Calculated properties

formula  symmetry  case  method  remark  result  measured
4H-SnS2  P63mc  Bi substituting for S (site 2 of 2), 1 in 16  MS1  doubtful: it includes the strain energy of another functional's geometry  substitutional energy 2.03 eV  -
Ga4Al3P2As5  Cm  neutral As vacancy (site 5 of 5), 42-atom cell, from the pure elements  MACE-MPA-0 (machine-learned potential)  -  formation energy 3.21 eV  -
tetragonal Mn4 P2 U1  #136  -  MACE-MPA-0 (machine-learned potential)  without LO-TO splitting  highest-frequency Γ mode without LO–TO splitting 367 cm-1  -
monoclinic Co4 P4 Se3 Te1  #7  -  PBEsol  -  harmonic average of the effective mass of holes over crystal directions 0.524 m0; Hill-averaged shear modulus G_H 106.5 GPa; Hill-averaged Young's modulus 257.6 GPa; maximum phonon frequency at Γ (simulation cell) 451.6 cm-1; mixing enthalpy with respect to Pbca CoPSe and Pbca CoPTe 20.55 meV per atom; Poisson's ratio (Voigt–Reuss–Hill average) 0.209  -
orthorhombic Be1 Cd2 Se1 Te2  #44  (010)-oriented surface, 4.3 Å thick film  TASK  -  ionization potential (IP) 5.02 eV  -
orthorhombic BiInO₃ (bismuth indate)  #33  -  HSE06  -  lattice parameter a 5.939 angstrom; lattice parameter b 5.609 angstrom; c-axis lattice parameter 8.511 angstrom; mass density 8.711 g/cc; mean distance to the closest neighbouring atom 2.143 angstrom; shortest nearest-neighbor distance 2.135 angstrom  a = 5.955, b = 5.602, c = 8.386 Å (diffraction, on the paper's own axes)
AgSnF6  P-1  neutral F interstitial, 32-atom cell, from the pure elements  HSE06  doubtful: it includes the strain energy of another functional's geometry  formation energy 0.75 eV  -
orthorhombic Fr1 I4 Tl3  #65  cadmium-on-thallium substitution (site 1 of 2), substituted fraction x = 1/12  vdW-DF2  doubtful: it includes the strain energy of another functional's geometry  substitutional energy 1.30 eV  -
rhombohedral Al2 C1 N1 O1 Sc1  #166  chlorine-on-oxygen substitution, substituted fraction x = 1/8  r2SCAN+D3(BJ)-ATM  doubtful  total spin magnetic moment of the cell 0.000 Bohr magnetons; maximum local spin moment 0.000 Bohr magnetons  -
Sc2In2GaN5  Immm  (010) surface, 6.8 Å film  PBEsol  -  calculated E_g (direct) 0.836 eV  -
monoclinic Hf1 Se3 Sn1  #11  two-dimensional crystal, layer count 1  optB88-vdW  -  ionization potential (IP) 5.36 eV  -
tetragonal Hg1 Na2 Se4 Sn1  #82  indium-on-mercury substitution, substituted fraction x = 1/4  LDA  doubtful: it includes the strain energy of another functional's geometry  substitutional energy -0.17 eV  -